## Re2Te3S (space group P-1)
HSE06 hybrid DFT results
computed minimum direct band gap: 1.21 eV

## CsNbS3 (space group P63mc)
HSE06 hybrid DFT results
computed minimum direct band gap: 1.14 eV

## rhombohedral KIO3 (space group R3m)
HSE06 hybrid DFT results
computed minimum direct band gap: 3.63 eV
measured: KIO3 (P1): optical gap = 4.02 eV (single crystal, 298 K, optical absorption edge)

## CaO7S2 (space group P2_1, #4)
HSE06 hybrid DFT results
computed minimum direct band gap: 7.73 eV

## Cs2PdBr4 (space group Cmce), no spin
r²SCAN+rVV10 results
computed minimum direct band gap: 0.91 eV

## Cl2IO3Tm3 (space group C2/m, #12)
DFT (PBE) results
remark: 4f levels left out
computed minimum direct band gap: 4.59 eV

## delafossite CuN2Ta
HSE06 hybrid DFT results
computed minimum direct band gap: 1.73 eV

## Li2Mo2O7 (space group C2, #5)
HSE06 hybrid DFT results
computed minimum direct band gap: 5.47 eV

## BBaNaO3 (space group C2/m, #12)
HSE06 hybrid DFT results
computed minimum direct band gap: 5.48 eV
crystal density: 4.47 g/cm3

## LiNbO3-type NiO3Ti
r²SCAN+rVV10 results
computed minimum direct band gap: 2.25 eV

## O3Sb2 (space group P2_1/c, #14)
HSE06 hybrid DFT results
computed minimum direct band gap: 3.67 eV
measured: O3Sb2 (Pccn): band gap = 3.32 eV (powder, UV-Vis diffuse reflectance)

## B6P (space group R-3m, #166)
HSE06 hybrid DFT results
computed minimum direct band gap: 3.47 eV

## CuOTl (space group I-4m2, #119)
HSE06 hybrid DFT results
computed minimum direct band gap: 1.57 eV

## Sc2CBrCl (space group P3m1)
HSE06 hybrid DFT results
computed minimum direct band gap: 2.01 eV

## COSCl2 (space group P21/c)
r²SCAN+D4 results
computed minimum direct band gap: 3.41 eV

## Co(OH)3·H2O (space group P2_1, #4)
r²SCAN+U+rVV10 results
computed minimum direct band gap: 3.39 eV

## Fe2O10Sr7 (space group R-3m, #166)
r²SCAN+U results
computed minimum direct band gap: 1.64 eV

## LuFe2HfO6 (space group P1)
r²SCAN+U results
computed minimum direct band gap: 1.46 eV

## tetragonal ClLaO (space group P4/nmm, #129)
HSE06 hybrid DFT results
computed minimum direct band gap: 5.65 eV

## Ba2PdO2 (space group I4/mmm)
HSE06 hybrid DFT results
computed minimum direct band gap: 1.32 eV
crystal density: 6.78 g/cm3

## Ba2BrF2I (space group Pmma, #51)
HSEsol results
computed minimum direct band gap: 5.10 eV
computed SOC-corrected band gap: 4.87 eV
crystal density: 5.44 g/cm3
formation energy with respect to competing phases: 14 meV/atom

## NbI3Br (space group C2/m)
HSE06 hybrid DFT results
computed minimum direct band gap: 1.41 eV

## CuNiO6Te2 (space group P2_1/m, #11)
r2SCAN meta-GGA results
computed minimum direct band gap: 0.84 eV

## Br2CsFGe (space group Cm, #8)
HSE06 hybrid DFT results
computed minimum direct band gap: 2.90 eV

## sulvanite Cu3S4Ta
HSE06 hybrid DFT results
computed minimum direct band gap: 3.47 eV
crystal density: 4.79 g/cm3
formation energy with respect to competing phases: -88 meV/atom

## MgNa6S3Se (space group Pmn2_1, #31)
r2SCAN meta-GGA results
computed minimum direct band gap: 2.98 eV

## Cs2Se3 (space group Cmc2_1, #36)
HSE06 hybrid DFT results
computed minimum direct band gap: 1.73 eV

## SnP2S6 (space group P312)
HSE06+D3 results
computed minimum direct band gap: 2.11 eV
crystal density: 3.16 g/cm3
formation energy with respect to competing phases: 6 meV/atom

## MoO8V2 (space group P1, #1)
HSE06 hybrid DFT results
computed minimum direct band gap: 2.95 eV

## BaCrF6Sr (space group Pmmm, #47)
HSE06 hybrid DFT results
computed minimum direct band gap: 4.04 eV
crystal density: 3.43 g/cm3

## I2O6Zn (space group P2_1, #4)
HSE06 hybrid DFT results
computed minimum direct band gap: 4.73 eV

## Ba3Li4N6Ti2 (space group C2/m, #12)
r²SCANh results
computed minimum direct band gap: 2.23 eV
crystal density: 4.65 g/cm3